First-principles data

- InGa3P2Sb2 (R3m): r2SCAN meta-GGA formation energy -0.24 eV per atom
- Ti-Cu-Ga compound TiCu2Ga (P4/mmm): r2SCAN+SOC computed band gap 0.00 eV
- indium aluminum gallium telluride (In2AlGaTe6) (P1): HSE06 hybrid DFT computed band gap 1.41 eV
- ditungsten nitride (P63/mmc), under biaxial strain of +1.5% in the (10-10) plane: PET-MAD-S 1.6 (machine-learned potential) energy relative to the unstrained cell 8.647 meV/atom, mean in-plane stress, positive in tension 7.652 GPa
- Lu3ScS4F4 (I4mm): PBE0+SOC bulk modulus 119 GPa
- Rb4Sr4AsPBi2 (I4mm): DFT (PBEsol) (remark: doubtful) mean electronic relative permittivity 6.668, long-wavelength refractive index (mean over directions) 2.582
- Nb-Au-In compound NbAuIn2 (P4/mmm): DFT (PBEsol) elastic constant C13 105.9 GPa, elastic constant C33 183.0 GPa, elastic constant C44 62.33 GPa, Drude plasma energy (mean over directions) 4.240 eV, Drude plasma energy (in the basal plane) 4.197 eV, Drude plasma energy (along c) 4.323 eV
- Hf2MoSiC4 (P3m1): DFT (PBEsol) volume 13.4 Å³ per atom
- CsRbSn2O3 (R-3m): GW (G0W0 from HSE06) computed smallest direct gap 2.463 eV
- hafnium scandium titanium arsenide (Hf3ScTi4As4) (I4mm): DFT (PBEsol) formation energy -1.00 eV per atom
- Mg-Cu compound Mg2Cu (P63/mmc): r2SCAN meta-GGA formation energy -0.02 eV per atom [observed: Mg2Cu (Fddd): formation enthalpy -26.4 kJ/mol (powder, solution calorimetry in liquid tin)]
- Cd2Cl3Br (Pmm2): TPSSh computed band gap 3.56 eV
- silver aluminum tin selenide (AgAlSnSe4) (I-4): DFT (PBEsol) (remark: without LO-TO splitting) highest zone-center phonon frequency 357 cm⁻¹
- ScTaO4 (I41/amd): HSE06 hybrid DFT computed smallest direct gap 5.621 eV
- Hf-Fe compound HfFe5 (Cmmm): HSE06 hybrid DFT volume 14.2 Å³ per atom
- In-Pd-Ga compound InPd2Ga (Cmcm): DFT (PBEsol) lowest optical phonon at the zone centre (negative if imaginary) 37.49 cm⁻¹
- Ru-Al compound Ru2Al3 (I4/mmm): DFT-LDA volume 13.2 Å³ per atom
- InGa2P2As (I-4m2): BEEF-vdW transverse speed of sound in a polycrystal 2.934 km/s, elastic Debye temperature 336.6 K
- In3Te4 (R-3m), +1% biaxial strain in the (0001) plane, other dimensions held: r2SCAN+D3(BJ) lowest optical phonon at the zone centre (negative if imaginary) 11.59 cm⁻¹
- francium gallium oxide (FrGaO2) (I-42d), under biaxial strain of -2.4% in the (001) plane: DFT (PBEsol) (remark: without LO-TO splitting) highest zone-center phonon frequency 801 cm⁻¹
- Ba-Sr-Ca-Pt compound BaSr2CaPt (P4/mmm): DFT (PBEsol) elastic constant C33 47.96 GPa, elastic constant C44 11.22 GPa, Drude plasma energy (mean over directions) 2.667 eV, resistivity times mean free path, ρλ (mean over directions) 29.87 10⁻¹⁶ Ω m², Poisson's ratio (Hill average) 0.275, longitudinal speed of sound in a polycrystal 3.101 km/s
- MoIrNiZn (I-4m2): SevenNet-l3i5 (machine-learned potential) shear modulus (Hill average) 56.58 GPa, Young's modulus (Hill average) 155.3 GPa, elastic constant C11 219.4 GPa, elastic constant C12 177.1 GPa, elastic constant C13 193.1 GPa, elastic constant C33 295.1 GPa
- lead silicide (Pb5Si7) (P3m1): HISS computed band gap 0.00 eV
- cobalt aluminum antimonide (CoAlSb) (F-43m): r2SCAN meta-GGA formation energy -0.24 eV per atom
- cadmium zinc tin selenide (CdZnSnSe4) (I-4): MACE-MPA-0 (machine-learned potential) volume 28.7 Å³ per atom
- silver lead bromide (AgPbBr3) (Pm): DFT (PBEsol) (remark: doubtful) hole mass (harmonic mean over directions) 0.949 m_e
- monoclinic fergusonite lutetium orthoniobate: PET-MAD-S 1.6 (machine-learned potential) mean lattice thermal conductivity at 300 K 4.709 W/(m K), mean lattice thermal conductivity at 300 K with a single isotope of each element 4.711 W/(m K)
- Ti-V-Cu compound Ti2V3Cu (R-3m): DFT (PBEsol) elastic constant C33 311.1 GPa, elastic constant C44 78.29 GPa, Poisson's ratio (Hill average) 0.304, longitudinal speed of sound in a polycrystal 6.545 km/s, transverse speed of sound in a polycrystal 3.472 km/s, elastic Debye temperature 479.2 K
- Pt-Pd-Co-Ni compound PtPdCo2Ni2 (Imm2): AM05 net magnetic moment 0.91 μB per atom
- D022 TaPt3: r2SCAN meta-GGA density of states within about 0.2 eV of the Fermi level 0.358 states/eV per atom, mean Fermi velocity 5.627 10⁵ m/s
- Rh-Sn compound RhSn2 (Fm-3m): MS-B86bl density of states within about 0.2 eV of the Fermi level 0.376 states/eV per atom, mean Fermi velocity 8.638 10⁵ m/s
- V-Cu-Al compound V2CuAl (I4/mmm): r2SCAN meta-GGA resistivity times mean free path, ρλ (in the basal plane) 7.641 10⁻¹⁶ Ω m², resistivity times mean free path, ρλ (along c) 16.17 10⁻¹⁶ Ω m²